trigonal calcium copper iodide (CaCuI) (P$\bar{3}$m1) was studied in r2SCAN, where its spin polarisation of the current, negative for the minority spin equals 0.0 %, its lowest plasma frequency of any direction equals 1.05 eV, its highest plasma frequency of any direction equals 3.53 eV, its resistivity times mean free path equals 36.8 10⁻¹⁶ Ω m², its resistivity times mean free path, along the best axis equals 26.4 10⁻¹⁶ Ω m² and its resistivity times mean free path, along the worst axis equals 174.9 10⁻¹⁶ Ω m².

cubic thallium fluoride (TlF) (Fm$\bar{3}$m) was studied in DD-r2SCANH with spin-orbit coupling, where its theoretical band gap equals 3.47 eV.

ThAs2 (Pnma) was studied in r2SCAN, where its net magnetic moment equals 0.00 μB per atom.

orthorhombic SiSeS (Ima2) was studied in a calculation of effective masses (r2SCAN on HSE06's structure, without spin-orbit coupling), where its hole mass in the lightest direction equals 1.01 mₑ, its hole mass in the heaviest direction equals 43.43 mₑ, its density-of-states mass of the holes equals 6.07 mₑ, its holes' distance to the next band at their edge equals 1.14 eV and its holes' least distance to the next band, among the states near their edge equals 0.95 eV.

rhombohedral scandium tin phosphide (Sc$_{2}$SnP) (R$\bar{3}$m) was studied in r2SCAN, where its volume equals 21.7 Å³ per atom.

Within r2SCAN, orthorhombic barium rhodium silicide (BaRhSi) (Pnma) is found to have a share of sunlight that a flat surface absorbs of 59 %, a plasmonic quality −ε1/ε2 at 633 nm of 0.00, a reflectance at 633 nm of 39 %, a transmittance of daylight through a film 10 nm thick of 46 %, a contrast of the reflectance between polarisations at 633 nm of 21 points and a mean ε2 of the transitions between bands from 800 to 2500 nm of 16.8.

Within r2SCAN, Ti3Sb (Cmme) is found to have a density of 6.14 g/cm³, an energy above competing phases of 52 meV/atom, a cohesive energy of 4.54 eV/atom and a states at Fermi level of 0.63 per eV per atom.

monoclinic ordered BiI$_{0.5}$Br$_{0.5}$ (C2/m) was studied in r2SCAN+D4, where its mean electron effective mass equals 0.22 electron masses.

Within r2SCAN, trigonal potassium lithium cobalt hydride (K$_{2}$LiCoH$_{6}$) (P$\bar{3}$m1) is found to have a density of 1.97 g/cm³, an energy above competing phases of -47 meV/atom and a cohesive energy of 2.58 eV/atom.

Within a calculation of effective masses (r2SCAN on HSE06's structure, without spin-orbit coupling), delafossite copper scandium oxide (R$\bar{3}$m) is found to have a mean hole mass in r2SCAN of 2.27 mₑ, a density-of-states mass of the electrons of 1.96 mₑ, an electron mass in the lightest direction of 0.72 mₑ, an electron mass in the heaviest direction of 0.84 mₑ, an electrons' distance to the next band at their edge of 1.50 eV and a density-of-states mass of the holes of 13.38 mₑ.

Within HSE06, Sr2BiTaO6 (P-1) is found to have a volume of 14.8 Å³ per atom.

Within HSE06, monoclinic ordered Ta$_{0.5}$Nb$_{0.5}$Cl$_{4}$ (C2) is found to have a theoretical band gap of 2.08 eV.

orthorhombic Mg$_{3}$Al$_{2}$Si$_{6}$O$_{18}$ (Cccm) was studied in r2SCAN, where its volume equals 13.2 Å³ per atom.

Within r2SCAN, tetragonal CsKLiGaF$_{6}$ (P4/nmm) is found to have a volume of 14.4 Å³ per atom.

tetragonal Li$_{2}$SbBr$_{4}$ (I4/mmm) was studied in r2SCAN+rVV10 (remark: the magnetic order is undecided), where its largest atomic moment equals 0.08 μB, its magnetisation equals 0.01 T, its size of the spin polarisation at Fermi level equals 2 % and its lead of parallel spins over the best other order equals 1 meV per magnetic atom.

Within PBEsol, cubic Sc$_{3}$Mg$_{5}$ intermetallic (Im$\bar{3}$m) is found to have a product of λ and the phonons' mean square energy of 121 meV² and a logarithmic mean energy of the phonons that couple of 15.2 meV.

Measurements on Cu2S (P43212) find a volume of 15.02 Å³/atom (diffraction). tetragonal chalcocite (copper(I) sulfide) was studied in r2SCAN, where its volume equals 14.6 Å³ per atom.

Within r2SCAN, hexagonal sodium copper zinc telluride (Na$_{2}$Cu$_{2}$ZnTe$_{3}$) (P6$_{3}$mc) is found to have a density of 5.14 g/cm³, an energy above competing phases of 35 meV/atom and a cohesive energy of 2.85 eV/atom.

rhombohedral thorium uranium carbide (ThUC$_{2}$) (R$\bar{3}$m) was studied in r2SCAN, where its depth of absorption at 30.4 nm by TDDFT equals 20.2 nm, its depth of absorption at 58.4 nm by TDDFT equals 8.0 nm, its reflectance at 30.4 nm by TDDFT equals 2.08 % and its reflectance at 58.4 nm by TDDFT equals 10.0 %.

Within r2SCAN+rVV10, monoclinic BeBrCl (C2/m) is found to have a formation energy of -1.41 eV per atom.

KNbN2 (Pbca) was studied in a calculation of effective masses (r2SCAN on HSE06's structure, without spin-orbit coupling), where its distance from the holes' edge to the other spin's equals 0.00 eV.

Within r2SCAN+rVV10, monoclinic mercury oxide (Hg$_{9}$O$_{2}$) (C2/m) is found to have a share of sunlight that a flat surface absorbs of 31 %, a plasmonic quality −ε1/ε2 at 633 nm of 0.89, a reflectance at 633 nm of 67 %, a transmittance of daylight through a film 10 nm thick of 30 %, a contrast of the reflectance between polarisations at 633 nm of 17 points and a ratio of the second-greatest to the greatest of the three principal plasma energies of 1.

La2Te2S (Cmc21) was studied in r2SCAN+rVV10, where its static dielectric constant equals 16.3.

TlCdAsTe3 (P3m1) was studied in r2SCAN, where its net magnetic moment equals 0.00 μB per atom.